Simulation summary

At the PBE0-1/3 level, Co4P4SeS3 (R3) shows a calculated band gap of 3.25 eV.
At the GGA-PBEsol level, Mo2TaVC4 (R-3m) shows an elastic stiffness coefficient c33 of 547.2 GPa, an elastic stiffness coefficient c44 of 241.1 GPa, a Voigt-Reuss-Hill Poisson ratio ν_VRH of 0.260, a polycrystalline longitudinal sound velocity of 7.879 km/s, a speed of sound (shear waves, polycrystal) of 4.490 km/s and a θD from elastic constants of 689.3 K.
At the HSE06 hybrid DFT level, intermetallic Ta2Pt (I4/mmm) shows a calculated band gap of 0.00 eV.
According to TM, Hg4Se3S (P-43m) has an energy of mixing ΔE_mix (reference states: HgSe and HgS, both in space group F-43m) of 2.723 meV/atom.
According to r2SCAN+D3(BJ), MgMoN2 (P63/mmc) (+1.5% biaxial strain in the (10-10) plane) has an average volume per atom of 9.8 Å³ per atom. In the lab, unstrained MgMoN2 (P63/mmc) shows a volume of 9.68 Å³/atom (298 K, diffraction).
At the rVV10 level, PtCl3I (C2/m) ((001)-plane biaxial strain: -2.4%) (remark: without LO-TO splitting) shows a highest phonon wavenumber at q = 0 (without LO–TO splitting) of 300 cm^-1.
At the HSE06+D3(BJ) level, SnSi2P3 (P1) shows a calculated band gap of 0.83 eV.
At the r2SCAN meta-GGA level, Cs2Li2TiTe4 (C222) shows an a-axis lattice constant of 6.714 Å, a lattice parameter b of 14.97 Å, a lattice parameter c of 6.685 Å, a density ρ of 4.143 g cm⁻³ and a mean NN distance of 2.949 Å.
According to DFT-LDA, intermetallic Ta3TiRh2 (P4mm) has an average volume per atom of 15.7 Å³ per atom.
According to r2SCAN meta-GGA, intermetallic Mg3Ca (Fm-3m) (remark: doubtful: the k-mesh, or the interpolation on it, may be too coarse) has a density of states N(E) averaged over approximately EF ± 0.2 eV of 0.526 states/eV per atom and an average Fermi velocity of 6.744 10⁵ m/s.
At the DFT-LDA level, AuBr (gold bromide) (Cmme) shows an average volume per atom of 25.7 Å³ per atom. As measured, AuBr (I41/amd) has a volume of 27.85 Å³/atom (diffraction).
According to HSE06 hybrid DFT, Zn4SSe3 (P3m1) ((0001)-plane biaxial strain: -1.5%) has a calculated band gap of 2.45 eV.
At the MS2 level, Ca3VO4 (Cmmm) (remark: not the ground state) shows a largest local spin magnetic moment μ_spin of 2.565 Bohr magnetons.
According to r2SCAN meta-GGA, Mg4Pt3AuAlGa (P1) has an average volume per atom of 17.7 Å³ per atom.
At the r2SCAN meta-GGA level, Sr3BrCl5 (Amm2) (fixed Ba3BrCl5 cell) shows a lowest zone-centre optic mode frequency (negative when imaginary) of 27.37 cm^-1, a mean high-frequency relative permittivity of 2.861 and a long-wavelength index of refraction (isotropic average) of 1.691.
At the B1WC level, BaSrZnAs2 (barium strontium zinc arsenide) (Cmc2_1) (fixed BaSrZnP2 cell) shows a calculated band gap of 1.21 eV.
At the GGA-PBEsol level, PbCl2 (lead chloride) (P2_1/m) ((100)-plane biaxial strain: +0.5%) shows a lowest zone-centre optic mode frequency (negative when imaginary) of 40.45 cm^-1.
At the DFT-LDA level, Tl4SbBi3 (P-43m) shows an E_f of 0.19 eV/atom.
At the GGA-PBEsol level, Lu2TaNbO8 (lutetium tantalum niobium oxide) (P2) shows a K0 of 160 GPa.
At the HSE06 hybrid DFT level, Sr4CdCuP2As2 (Pm) shows an average volume per atom of 28.5 Å³ per atom.
At the GGA-PBEsol level, KLi2P (R-3m) shows an a-axis lattice constant of 4.281 Å, a lattice parameter c of 16.32 Å, a density ρ of 1.614 g cm⁻³ and a mean NN distance of 2.639 Å.
According to r2SCAN meta-GGA, CdMg7S5Se3 (P3m1) has a lowest zone-centre optic mode frequency (negative when imaginary) of 26.08 cm^-1, a mean high-frequency relative permittivity of 4.131, a long-wavelength index of refraction (isotropic average) of 2.032 and an optical anisotropy Δn (ne − no) of -0.001.
At the HSE06 hybrid DFT level, TaSi2C3 (P3m1) (+2% uniaxial deformation along [0001]) shows a calculated band gap of 0.00 eV.
According to HSE06 hybrid DFT, Sr2CoZnO2Se2 (P3m1) (remark: not the ground state) has an E_f of -1.91 eV/atom.